Calculated properties

## trigonal cadmium metaarsenate (P$\bar{3}$1m, trigonal), uniaxial [0001] strain of +0.75%
DFT-LDA results
calculated direct band gap: 2.390 eV

## zinc-blende ZnSe (F-43m)
GGA-PBE results
calculated direct band gap: 1.145 eV
measured: band gap 2.7 eV (bulk)

## CaMg2N2 (P-3m1), -0.8% biaxial strain in the (0001) plane
HSE results
calculated direct band gap: 3.356 eV
measured: unstrained CaMg2N2 (trigonal P-3m1): band gap 3.2 eV (powder, 300 K, diffuse reflectance)

## 2H-SnS2 (P-3m1)
GW (G0W0@PBE) results
calculated direct band gap: 2.449 eV
measured: smallest direct gap 2.88 eV (CdI2 type (C6), direct transition, optical absorption)

## zinc-blende ZnS, uniaxial [111] strain of -1%
GGA-PBEsol results
calculated direct band gap: 2.061 eV
measured: unstrained ZnS (sphalerite, F-43m): band gap 3.6 eV

## LiScS2 (R-3m), at 8 GPa
HSE results
calculated direct band gap: 3.566 eV

## cubic potassium cesium antimonide (Fm$\bar{3}$m, cubic)
GW (G0W0@PBE) results
calculated direct band gap: 1.863 eV
measured: band gap 1.0 eV

## rutile stannic oxide (P4$_2$/mnm, tetragonal), -3% (001) biaxial strain
PBE0 results
calculated direct band gap: 3.803 eV
measured: SnO2 (P42/mnm): band gap 3.6 eV (n-type)